Ta₂FeCuO₇ (#5) was studied in DFT (PBEsol), where its E_form equals -2.07 eV atom⁻¹.

Sn₄Ni₄AuAg (#6) (+2.4% uniaxial strain parallel to [010]) was studied in vdW-DF2, where its calculated band-gap energy equals 0.00 eV.

NbZrHfN₃ (#44) (+2.25% (100) biaxial strain, out-of-plane dimension fixed) was studied in MS2, where its N(E) within ~0.2 eV of EF equals 0.352 states/eV per atom.

Ni₂AgLiO₄ (#194) was studied in PBE+U, where its total magnetic moment per atom equals 0.25 μB per atom.

NiRbTlF₄ (#107) was studied in DFT (PBEsol), where its maximum spin magnetic moment on a single atom equals 1.695 μ_B.

Within DFT (PBEsol), ZrHfC₂ (#166) (-1.5% (0001) biaxial strain, out-of-plane dimension fixed) is found to have a N(E) within ~0.2 eV of EF of 0.146 states/eV per atom, a strain energy per atom of 11.03 meV/atom and a mean in-plane stress (negative in compression) of -9.606 GPa.

Within DFT (PBE), Cs3Cl2Br (Immm) (remark: without LO-TO splitting) is found to have a maximum zone-center phonon frequency (no LO-TO splitting) of 107 cm-1.

Within DFT (PBE), normal spinel Ga₂MgO₄ (under biaxial strain of +2% in the (001) plane) is found to have a mass per unit volume of 4.927 g/cc, a mean distance to the closest neighbouring atom of 2.005 Å, a shortest Ga–X distance (X in the first shell) of 2.005 Å, a distance from gallium to the furthest atom in its first coordination sphere of 2.051 Å and an out-of-plane strain normal to (001) of -2.420 %. In experiments on unstrained Ga2MgO4 (spinel, Fd-3m), the density is 5.317 g/cm³ (single crystal, X-ray density).

Within SevenNet-0 (machine-learned potential), Zn₄MgO₅ (#160) is found to have a lowest optical-branch frequency at the BZ center (negative for an imaginary mode) of 56.86 cm-1.

Within PBE+D3(BJ), CdPTe₃ (#12) is found to have a mean atomic volume of 29.9 Å³/atom.

Within r²SCAN+rVV10, Pd₃Co₃FeMn (#47) is found to have a total magnetic moment per atom of 1.63 μB per atom.

CoCuAl2 (P4/mmm) (at 8 GPa) was studied in DFT (PBE), where its N(E) within ~0.2 eV of EF equals 0.384 states/eV per atom, its spin polarisation in the vicinity of the Fermi level equals 2.45 % and its maximum spin magnetic moment on a single atom equals 0.453 μ_B.

Within DFT-LDA, PbSi₄C₅ (#160) (under biaxial strain of -1.2% in the (0001) plane) (remark: doubtful: the gap is so narrow that the bands may be inverted) is found to have a CBM effective mass of 0.38 m_e.

Within vdW-DF2, GaPdLi₂ (#216) is found to have a lowest optical-branch frequency at the BZ center (negative for an imaginary mode) of 109.7 cm-1.

Within DFT (PBE), CdC₆ (#191) (remark: doubtful) is found to have a mass per unit volume of 2.320 g/cc, a cell length c of 8.356 Å and an average of the 18 shortest interatomic distances from the Cd site of 4.367 Å.

RuCuAl2 (P4/mmm) was studied in DFT (PBEsol), where its elastic constant C13 equals 123.3 GPa, its elastic constant C33 equals 249.2 GPa, its elastic constant C44 equals 111.9 GPa, its VRH Poisson's ratio equals 0.270, its longitudinal wave velocity of the polycrystalline aggregate equals 6.480 km s⁻¹ and its polycrystalline transverse sound velocity equals 3.638 km s⁻¹.

awaruite (FeNi₃) was studied in DFT (PBEsol), where its mean atomic volume equals 10.6 Å³/atom. In experiments on FeNi3 (Pm-3m), the volume is 11.14 Å³/atom (diffraction).

Within DFT (PBEsol), cubic perovskite ZrBaO₃ (-2.4% strain along the [110] axis, no transverse cell relaxation) is found to have a direction-averaged hole mass mh (harmonic mean) of 1.152 m_e, a strain energy per atom of 8.393 meV/atom and a uniaxial stress (tension positive) of -7.447 GPa.

cubic perovskite AlYO₃ (#221) was studied in MACE-MPA-0 (machine-learned potential), where its longitudinal wave velocity of the polycrystalline aggregate equals 8.245 km s⁻¹, its polycrystalline transverse sound velocity equals 4.904 km s⁻¹ and its θD^el equals 744.8 K. As measured, AlYO3 (Pnma) has a longitudinal speed of sound of 8.127 km/s (isotropic value from measured K). As measured, AlYO3 (perovskite structure, Pnma) has a transverse speed of sound of 4.57 km/s (polycrystal).

Within PET-OMAD-S+D3(BJ) (machine-learned potential), a sheet of As4P3I3 (+4% biaxial strain in its plane) is found to have a strain energy per atom of 6.898 meV/atom and a mean normal membrane stress (tension positive) of 0.742 N/m.

Within GFN1-xTB (tight binding), Al₂Ga₂InAs₅ (#119) (under biaxial strain of +3% in the (001) plane) is found to have a strain energy per atom of 7.639 meV/atom and a mean in-plane stress (negative in compression) of 1.658 GPa.

Hg₂Sr₂CTe (#174) (1 GPa) was studied in BLYP, where its calculated band-gap energy equals 0.00 eV.

Within DFT-LDA, SnSi₃C₄ (#215) (-2.4% uniaxial strain parallel to [111]) is found to have an εs of 11.4.

Within vdW-DF-C09, FeCoNi2 (F-43m) is found to have a total magnetic moment per atom of 1.36 μB per atom.